First-principles data

chalcopyrite AgAlSe2 (I-42d); r2SCAN+D3(BJ); calculated smallest direct gap 1.776 eV [observed: band gap 2.55 eV (chalcopyrite)]
Ta2GeSi3 (P4/nmm); WC; density of states within about 0.4 eV of the Fermi level 0.285 states/eV per atom
Hf2TiN (P63/mmc); MACE-MPA-0 (machine-learned potential); elastic constant C44 61.13 GPa; Poisson's ratio (Hill average) 0.293; longitudinal speed of sound in a polycrystal 5.102 km/s; transverse speed of sound in a polycrystal 2.759 km/s; elastic Debye temperature 361.4 K
TiSe2 (P42/mnm); AM05; lowest optical phonon at the zone centre (negative if imaginary) 32.39 cm⁻¹
YScIn2N4 (C2/m); PBEsol; shear modulus (Hill average) 96.06 GPa; Young's modulus (Hill average) 244.9 GPa; Poisson's ratio (Hill average) 0.275; longitudinal speed of sound in a polycrystal 6.698 km/s; transverse speed of sound in a polycrystal 3.733 km/s
In3AlAs2Sb2 (Pmm2), under uniaxial strain of +3% in the [010] direction; HSE06; calculated band gap 0.24 eV
Hf3ZrCN3 (I4mm); HSE06; density of states within about 0.2 eV of the Fermi level 0.217 states/eV per atom
MgHgZn2Se4 (P-4m2), -4.5% biaxial strain in the (001) plane; WC; volume 24.1 Å³ per atom
In3GaAl2P4As2 (Cm); vdW-DF3-opt1; mean electron effective mass 0.07 electron masses
SrO2 (Cmcm); LDA; volume 16.5 Å³ per atom [observed: SrO2 (I4/mmm): volume 13.76 Å³/atom (diffraction)]
BiGaF6 (R-3); r2SCAN+D3(BJ)-ATM; static dielectric constant 10.1
LiHg2AlSe4 (I-4), +1% isotropic strain within the (110) plane; PBEsol; volume 25.8 Å³ per atom
Na3CrMo2O6 (C2/m); PBEsol (remark: not the ground state); elastic Debye temperature 579.0 K
HfSn3SSe7 (P3m1), -2.4% biaxial strain in the (0001) plane; r2SCAN+D3(BJ); lowest optical phonon at the zone centre (negative if imaginary) 14.39 cm⁻¹
V8Pd (I4/mmm), at 1.5 GPa; PBEsol; density of states within about 0.2 eV of the Fermi level 1.021 states/eV per atom
LiNa3I4 (I-42m); r2SCAN; mean electronic relative permittivity 2.622; long-wavelength refractive index (mean over directions) 1.619; birefringence (extraordinary less ordinary index) -0.002